According to GGA-PBEsol, BiAlPt₂Zr₂ [I4̄2d, no. 122] has a lowest zone-center optical phonon frequency (negative if imaginary) of 81.97 cm^-1.
At the r²SCAN level, the neutral I vacancy (site 1 of 3) in CuI₃ [P1̄, no. 2] (32-atom simulation cell) shows an average outward relaxation of the first-neighbor shell around the defect of 0.430 Å and a largest host-atom relaxation distance of 0.569 Å.
At the r²SCAN level, a Sb atom occupying a Se lattice site in ordered MgSe₀.₅Te₀.₅ [P4/mmm, no. 123] (6.25% Sb-doped) shows an a-axis lattice constant of 4.062 Å, a unit cell dimension c of 5.757 Å, an average nearest-neighbor distance at the 6-coordinate dopant site of 3.041 Å and a relative variation of the volume per atom of 0.925 %.
At the BEEF-vdW level, the neutral S vacancy (site 2 of 2) in Pt₃TeS₂Se₃ [Cm, no. 8] (27-atom cell, chemical potentials of the pure elements) (remark: doubtful: it includes the strain energy of another functional's geometry) shows an energy of formation of 1.11 eV.
According to HSE06, the (010) SrSbO₂Cl surface [P2₁/m, no. 11] (d_slab = 8.3 Å) has a calculated electronic band gap of 4.24 eV.
At the GGA-PBEsol level, the (110) AcSCl surface [F4̄3m, no. 216] (d_slab = 17.2 Å) shows an ionisation energy of 4.99 eV.
At the r²SCAN+D3(BJ)-ATM level, the (100) AlGaPd surface [I4mm, no. 107] (d_slab = 5.0 Å) shows a work function φ of 4.68 eV.
According to r²SCAN, a Ta atom occupying a Zr lattice site in β-zirconium(IV) molybdate (1 in every 4 substituted) has an energy of substitution of 2.58 eV.
At the r²SCAN+D3(BJ)-ATM level, Sn₂VBaF₈ [P1̄, no. 2] shows a magnetization M of 0.25 μ_B/atom.
According to PET-OMat-S+D3(BJ) (machine-learned potential), neutral Ge on the Ir site in IrGeSe [P1̄, no. 2] (36-atom cell, chemical potentials of the pure elements) has an energy of formation of 2.22 eV.
At the HSE06 level, the (100) CdTl₂GeS₄ surface [I4̄2m, no. 121] (d_slab = 11.5 Å) shows a γ_surf of 0.14 J/m².
According to HSE06, a Zn atom occupying a Cu lattice site in CuZrSi [Pnma, no. 62] (1 in every 8 substituted) has an electronic density of states near the Fermi level (within about 0.4 eV) of 0.314 states/eV per atom.
According to r²SCAN, a (112̄0)-oriented film of AlCu₂Co (slab thickness of about 8 Å) has an electronic density of states near the Fermi level (within about 0.2 eV) of 0.464 states/eV per atom, a spin polarization ratio near the Fermi energy of -22.93 % and a largest local spin magnetic moment μ_spin of 1.836 μ_B.
According to HSE06, a neutral interstitial H atom in Ir₄MgSr₂Ge₃ [P4̄m2, no. 115] (30-atom cell, chemical potentials of the pure elements) (remark: doubtful: it includes the strain energy of another functional's geometry) has an energy of formation of -0.04 eV.
According to r²SCAN+rVV10, the (100) zirconium disulphide surface [P2₁/m, no. 11] (d_slab = 9.6 Å) has a γ_surf of 0.40 J/m².
According to r²SCAN, In₉RbCs₂ [I4̄m2, no. 119] has a formation enthalpy of -0.28 eV per atom.
At the r²SCAN+D3(BJ) level, a Ca atom occupying a Sc lattice site (site 2 of 4) in Sc₄Sr₃O₉ [R3, no. 146] (1 in every 8 substituted) shows an energy of substitution of 4.31 eV.
At the BEEF-vdW level, the neutral O vacancy (site 3 of 3) in VSrP₂O₈ [C2/m, no. 12] (48-atom cell, chemical potentials of the pure elements) (remark: doubtful: it includes the strain energy of another functional's geometry) shows an energy of formation of 4.19 eV.
According to r²SCAN+rVV10, the (100) In₃ZnBa surface [I4mm, no. 107] (d_slab = 4.7 Å) has a γ_surf of 0.81 J/m².
At the GGA-PBEsol level, LaZn4 [Cmcm] shows a V/N of 18.8 Å³ per atom. When it is measured, the volume is 20.01 Å³/atom (296 K, diffraction).
According to LDA, RuLi₂Na₂O₄ [C2/m, no. 12] (remark: not the ground state) has a largest local spin magnetic moment μ_spin of 1.366 μ_B.
According to SevenNet-0 (machine-learned potential), the (110) Mn₂TaSi surface [Fm3̄m, no. 225] (d_slab = 6.2 Å) has a γ_surf of 2.32 J/m².
According to HSEsol, the (100) surface of IrSn4 [P4/nbm] (6.3 Å film) (remark: doubtful: it includes the strain energy of another functional's geometry) has a γ_surf of 0.76 J/m².
At the r²SCAN level, a Sb atom occupying a Cu lattice site in Cu₂SrO₃ [Cmmm, no. 65] (1 in every 12 substituted) shows an electronic density of states near the Fermi level (within about 0.4 eV) of 0.286 states/eV per atom.
At the GGA-PBEsol level, the (010) Cu₃O₂F₂ surface [P2₁/c, no. 14] (d_slab = 6.0 Å) (remark: doubtful) shows a γ_surf of 0.68 J/m².
According to r²SCAN, BiIn₂S₄ [Imma, no. 74] has an electronic density of states near the Fermi level (within about 0.4 eV) of 0.255 states/eV per atom.
At the r²SCAN level, NbTaZnSr₃O₉ [P3m1, no. 156] shows a V/N of 13.0 Å³ per atom.
According to PBEsol+D3(BJ), a P atom occupying a Te lattice site (site 1 of 2) in ordered AlTeBr₀.₅I₀.₅ [Cm, no. 8] (1 in every 12 substituted) (remark: doubtful: it includes the strain energy of another functional's geometry) has an energy of substitution of 1.37 eV.
At the r²SCAN level, Ba₃As₂O₂Se₆ [P3̄m1, no. 164] shows a c44 of 12.54 GPa, a VRH Poisson's ratio of 0.345, a v_L (polycrystal) of 2.988 km/s, a transverse wave speed c_T in a polycrystalline solid of 1.452 km/s and a Debye temperature derived from elastic moduli of 157.6 K.
At the WC level, the (110) ordered ZnSe₀.₅Te₀.₅ surface [I4̄2d, no. 122] (d_slab = 6.2 Å) shows a CBM depth below vacuum of 3.64 eV.
According to HSE06, B substituting for Ga (site 5 of 5) in Ga7AlP6As2 [Cmm2] (14.3% B) has an a-axis lattice constant of 7.648 Å, a b of 7.648 Å, a unit cell dimension c of 10.77 Å, an average nearest-neighbor distance at the 4-coordinate dopant site of 2.054 Å and a relative variation of the volume per atom of -6.358 %.
According to r²SCAN, Al₃ZrSc₁₂ [P4/mmm, no. 123] has an electronic density of states near the Fermi level (within about 0.4 eV) of 1.251 states/eV per atom.